DFT results

Within PBE+D3, a (110)-oriented film of CuAl (roughly 10 angstroms thick) is found to have a DOS within ~0.2 eV of E_F of 0.330 states/eV per atom.
Sr3CdGe4Si (No. 8) was studied in PET-MAD-S 1.6 (machine-learned potential), where its V/N equals 25.0 Å³ per atom.
The Hf(Zr) defect in ZrMo2 Laves phase (1 in every 8 substituted) was studied in DFT (PBE), where its substitutional energy equals -0.10 eV.
Within HSE06@PBE, the (100) surface of stishovite (SiO2) (P42/mnm) (16.9 Å film) is found to have an ionization potential (IP) of 9.92 eV. Experimentally, SiO2 (amorphous) has an ionisation energy of 9.4 eV.
Within DFT (PBE), the neutral V(O) defect (site 3 of 3) in Al2O3 (No. 160) (Al-rich limit, 35-atom supercell) (remark: doubtful: it includes the strain energy of another functional's geometry) is found to have an E_f of 1.79 eV.
Within DFT (PBEsol), the (100) surface of HfTiO4 (C2/m) (5.0 Å film) is found to have an E_surf of 1.13 J/m².
Cd2As3I(001) surface (No. 15) (7.8 Å thick layer) was studied in revPBE (remark: doubtful: it includes the strain energy of another functional's geometry), where its E_surf equals 0.41 J/m².
Pb6S5Se (No. 12) was studied in HSE06@PBE, where its calculated band gap equals 0.63 eV.
A neutral As vacancy in Mg6As2BiSb (Fmm2) (30-atom cell) was studied in RPBE (remark: doubtful: the moment doesn't fit the electron count, so bands are partly filled on this k-mesh), where its calculated energy of the lowest unoccupied state relative to the highest occupied state equals 0.000 eV.
Within HSE06@PBE, Ta2O5(010) surface (No. 65) (13.0 Å thick layer) is found to have an ionization potential (IP) of 6.82 eV.
Within DFT (PBE), ordered Ga0.75Al0.25As(11-20) surface (No. 156) (10.0 Å thick layer) is found to have an ionization potential (IP) of 5.16 eV.
Within PBE0@PBE, 2H-WS2 is found to have a calculated band gap of 2.12 eV. Experimentally, WS2 (P63/mmc) has a band gap of 1.35 eV (indirect).
Sn2GeSeTe2(11-20) surface (No. 156) (8.5 Å thick layer) was studied in PET-OMAD-S (machine-learned potential), where its E_surf equals 0.28 J/m².
WC-type TaN(11-20) surface (7.3 Å thick layer) was studied in PET-MAD-S 1.6 (machine-learned potential), where its E_surf equals 3.33 J/m².
AuAlS2 (No. 194) was studied in DFT (PBE), where its calculated largest spacing between adjacent energy levels near the Fermi level equals 1.651 eV and its calculated energy of the lowest unoccupied state relative to the highest occupied state equals 1.651 eV.
CuSi2P3(11-20) surface (No. 156) (3.7 Å thick layer) was studied in PBE+D4, where its ionization potential (IP) equals 5.50 eV.
Li3LaCSe(11-20) surface (No. 156) (10.1 Å thick layer) was studied in DFT (r2SCAN), where its calculated band gap equals 1.23 eV.
AgBiS2 (No. 166) was studied in hybrid DFT (HSE06), where its calculated band gap equals 1.02 eV. Experiment gives AgBiS2 (alloy, Fm-3m) a band gap of 0.98 eV (295 K, UV-Vis-NIR absorption).
Within DFT (PBE), PtSeTe(11-20) surface (No. 156) (9.8 Å thick layer) is found to have an average nearest-neighbor distance ⟨d_NN⟩ of 2.529 angstrom, a vertical distance between the film's topmost and bottommost nuclei of 8.079 angstrom and a minimum nearest-neighbour distance of 2.428 angstrom.
The F(O) defect (3-fold site) in Mg2C2O3Se3 (No. 5) (1 in every 9 substituted) was studied in DFT (PBE), where its unit-cell parameter a equals 8.534 angstrom, its unit-cell edge length b equals 7.938 angstrom, its c equals 6.118 angstrom, its avg. dopant–NN distance equals 1.504 angstrom and its ΔV/V (per-atom volumes) equals 0.686 %.
Within DFT (LDA), a neutral O vacancy in CdH2O2 (P-3m1) (30-atom cell, from the pure elements) (remark: doubtful: it includes the strain energy of another functional's geometry) is found to have an E_f of 3.80 eV.
Within DFT (PBEsol), NbAs(100) surface (No. 109) (5.2 Å thick layer) is found to have an average nearest-neighbor distance ⟨d_NN⟩ of 2.550 angstrom, a vertical distance between the film's topmost and bottommost nuclei of 3.651 angstrom and a minimum nearest-neighbour distance of 2.447 angstrom.
Within DFT (PBE), Fe2Ni(10-10) surface (No. 164) (7.0 Å thick layer) is found to have an E_surf of 2.08 J/m².
Nb3Sn(111) surface (No. 221) (7.2 Å thick layer) was studied in WC (remark: doubtful: the k-mesh, or the interpolation on it, may be too coarse), where its DOS within ~0.2 eV of E_F equals 1.289 states/eV per atom.
SrAg4SbBi (R3m) was studied in DFT (r2SCAN), where its DOS within ~0.4 eV of E_F equals 0.148 states/eV per atom.
ordered Sc0.6Al0.4N (No. 12) was studied in DFT (PBEsol), where its unit-cell parameter a equals 10.14 angstrom, its unit-cell edge length b equals 3.063 angstrom and its c equals 7.473 angstrom.
Within DFT (PBEsol), the Pb(As) defect in BiRu2AsO6 (No. 146) (1 in every 4 substituted) is found to have a unit-cell parameter a of 5.640 angstrom, a c of 12.70 angstrom, an average of the 3 shortest interatomic distances from the doping site of 2.409 angstrom and a ΔV/V (per-atom volumes) of 1.000 %.
Ni3Sn4 (C2/m) was studied in DFT (r2SCAN), where its calculated band gap equals 0.00 eV. In experiments on it, the band gap is 0 eV (metallic, no gap).
A 2D form of Ga6TeSe3S2 (No. 8) (1L) was studied in PET-MAD-S 1.6+D3(BJ) (machine-learned potential), where its cleavage energy equals 0.30 J/m².
Within DFT (PBEsol), PdNi2 (P-3m1) (remark: without LO-TO splitting) is found to have a maximum zone-center phonon frequency (no LO-TO splitting) of 273 cm⁻¹.
Hg6SeTe5 (No. 8) was studied in PET-OMAD-S (machine-learned potential), where its formation energy equals -0.14 eV atom⁻¹.
Within rVV10, a 2D form of NiPS4 (No. 12) (N = 2 layers) is found to have a cleavage energy of 0.40 J/m².